Calculated properties

AsP2SbSn2Zn2 in P1 by DFT-r2SCAN → average volume per atom 25.3 Å3/atom
Rh3Ga in Fm-3m by DFT (LDA) (remark: doubtful) → average volume per atom 13.6 Å3/atom
Cd2HgSSe2 in Cmc21 by DFT-HSE06 → average volume per atom 28.0 Å3/atom
Hg2PoTe in P4/mmm, +3% uniaxial strain along [110] by PET-MAD-S 1.6 (machine-learned potential) → average volume per atom 29.6 Å3/atom
KReBr6 in R-3, -2% biaxial strain in the (0001) plane by PET-OMat-S (machine-learned potential) → average volume per atom 35.2 Å3/atom
O8Sr3V2 in C2, -1.6% biaxial strain in the (001) plane by PET-OMAD-S+D3(BJ) (machine-learned potential) → average volume per atom 13.1 Å3/atom; vs measured: unstrained O8Sr3V2 (R-3m): volume 14.10 Å³/atom (diffraction)
Al4As4InN in Imm2 by DFT-PBEsol → average volume per atom 20.9 Å3/atom
CoSnTa in P-62m by DFT-r2SCAN → average volume per atom 16.1 Å3/atom
CdS6Zn5 in R3, +4.5% uniaxial strain along [11-20] by Stillinger-Weber (force field) → average volume per atom 20.9 Å3/atom
NbReSe4 in Pm by HSE06+D3(BJ) → average volume per atom 19.1 Å3/atom
Zr4SnC2Sb in P-6m2, at 9 GPa by MS-B86bl → average volume per atom 16.9 Å3/atom
CH3Cl in Cmc21, at 3 GPa by PET-OMAD-S+D3(BJ) (machine-learned potential) → average volume per atom 9.0 Å3/atom
Ag4AlGaY6 in C2/m by DFT-HSE06 → average volume per atom 24.0 Å3/atom
In5GaP2As4 in P4mm by DFT-r2SCAN → average volume per atom 21.7 Å3/atom
Al2Ba3GaIr3Sr3 in Cm, +0.8% uniaxial strain along [010] by DFT-HSE06 → average volume per atom 35.2 Å3/atom
AgCo3Ru in R3m by DFT-PBEsol → average volume per atom 12.4 Å3/atom
LaAuTe2 in Pc by DFT-r2SCAN → average volume per atom 38.0 Å3/atom
ScNi2 in Fd-3m by DFT-r2SCAN → average volume per atom 13.4 Å3/atom; vs measured: volume 13.84 Å³/atom (diffraction)
ZrTaMo4 in Cmmm by CHGNet 0.3.0 (machine-learned potential) → average volume per atom 17.1 Å3/atom
Ir4ScTi2V2Y in C222, -1.5% biaxial strain in the (001) plane by MACE-MPA-0 (machine-learned potential) (remark: doubtful: it relaxed to a cell whose proportions differ from the given one's by over 8%) → average volume per atom 18.1 Å3/atom
Cr3Ge in Fm-3m by DFT-PBEsol (remark: doubtful) → average volume per atom 11.9 Å3/atom
Nb4SiC3 in P63/mmc by DFT-PBEsol → average volume per atom 12.3 Å3/atom
AgAlS4Ti in C2 by DFT-r2SCAN → average volume per atom 23.0 Å3/atom
Ba2Ca2Zn2AsPBi2 in Cm by DFT-r2SCAN → average volume per atom 29.5 Å3/atom
Pd3Zn in Fm-3m by SCAN+rVV10 → average volume per atom 14.4 Å3/atom
Ag5As2CuS8 in C2, at 2 GPa by DFT-HSE06 → average volume per atom 21.4 Å3/atom
Cd3BeS2Te2 in Pm, -1.5% biaxial strain in the (001) plane by DFT-PBEsol → average volume per atom 25.7 Å3/atom
tetragonal O3W in P4/ncc, -1.5% uniaxial strain along [001] by PET-OMAD-S (machine-learned potential) → average volume per atom 13.6 Å3/atom; vs measured: unstrained O3W (P4/ncc): volume 13.74 Å³/atom (diffraction)
N3PSn2 in P21 by DFT-r2SCAN → average volume per atom 13.5 Å3/atom
B-O5Ta2 in C2/c by DFT-HSE06 → average volume per atom 12.0 Å3/atom; vs measured: O5Ta2 (Pmmm): volume 12.73 Å³/atom (diffraction)
CoFe4NiPt6 in P4/mmm, at 2 GPa by EAM (force field) → average volume per atom 12.7 Å3/atom
FeGe2ScTa in C2/m by MACE-MPA-0 (machine-learned potential) → average volume per atom 15.9 Å3/atom